crystal & space group & system & functional & remark & result & lab value \\
\hline
hexagonal rubidium arsenide & - & -2% biaxial strain in the (0001) plane & DFT-PBE & - & volume 43.5 Å³/atom & - \\
InGaPSb & Pmm2 & -2.4% biaxial strain in the (001) plane & DFT-PBEsol & - & volume 26.2 Å³/atom & - \\
ordered Cd$_{0.5}$Zn$_{0.5}$Te & P-4m2 & - & PET-MAD-S 1.6+D3(BJ) (machine-learned potential) & - & volume 31.1 Å³/atom & - \\
ReMn$_5$Pt$_2$ & P4/mmm & - & SevenNet-l3i5 (machine-learned potential) & doubtful: it relaxed to a cell whose proportions differ from the given one's by over 8% & lowest optical phonon at the zone centre (negative if imaginary) -112.9 cm⁻¹ & - \\
V6GeSi & Pm-3 & +2.4% uniaxial strain along [001] & AM05 & - & computed band gap 0.00 eV & - \\
wurtzite gallium antimonide & - & on the lattice of AlSb & AM05 & - & shear modulus (Hill average) 30.65 GPa; Young's modulus (Hill average) 75.54 GPa; elastic constant C11 92.48 GPa; elastic constant C12 29.75 GPa; elastic constant C13 18.32 GPa; elastic constant C33 105.7 GPa & unstrained GaSb (F-43m): shear modulus 34 GPa (polycrystal, 298 K); unstrained GaSb (sphalerite, F-43m): Young's modulus 76 GPa \\
Tl2SiF6 & Fm-3m & -1% biaxial strain in the (111) plane & HSE06@PBE & - & computed band gap 6.02 eV & - \\
copper gallium sulfide (CuGaS$_2$) & P-6m2 & - & PBE+D3(BJ) & - & volume 20.1 Å³/atom & CuGaS2 (I-42d): volume 18.75 Å³/atom (diffraction) \\